## C$_2$MgO$_6$Pb [R$\bar{3}$, rhombohedral]
Boltzmann equation in r2SCAN results
orientationally averaged κ$_{lat}$ at 300 K from r2SCAN: 2.29 W/m-K

## Cs2Ga2As2O7 [P-3m1], gap: G0W0
the Bethe-Salpeter equation (on r2SCAN's bands) results
lowest singlet exciton binding energy from the Bethe–Salpeter equation: 1.335 eV
energy separation from S$_1$ to the first bright excitonic state: 0.000 meV
offset above S$_1$ of the lowest singlet exciton that is not optically dark: 0.000 meV
total oscillator strength of the first bright excitonic transition: 3.57 per nm³
polarization-maximized oscillator strength of the lowest bright excitonic transition: 5.4 per nm³
energy of the lowest singlet exciton relative to the lowest triplet: 874.0 meV

## NbMoSeS2 [P-1]
r2SCAN results
width of the photon-energy range with indefinite permittivity: 0.00 eV
chroma: 0.00
color coordinate L*: 69
a*: 0.00
colour coordinate b*: 0.00
lowest plasma energy E$_p$ over electric-field directions: 0.58 eV

## GeS$_4$Si [I$\bar{4}$, tetragonal]
r2SCAN results
calculated density: 2.72 g/cm^3
energy above the lowest-energy combination of other phases: 9 meV/atom
cohesive energy (E$_{coh}$): 3.97 eV atom⁻¹

## ClF$_2$GeNa [P2$_1$/m, monoclinic]
an optimally tuned hybrid (PBE-based) results
tuned short-range Fock exchange fraction α: 41.6 %
Wannier spread Ω of the orbital used for tuning: 1.38 Å²

## Au$_2$Si$_2$Y [I4/mmm, tetragonal]
PBE results
formation energy: -0.6 eV atom⁻¹

## SSn [P2$_1$/m, monoclinic]
r2SCAN+rVV10 results
cell volume per atom: 24 Å³/atom
experiment: SSn (Pnma): volume 24.54 Å³/atom (diffraction)

## Ba$_2$F$_2$O$_3$Zr [I$\bar{4}$m2, tetragonal]
r2SCAN+rVV10 results
magnetic moment: 0.0 Bohr magnetons per atom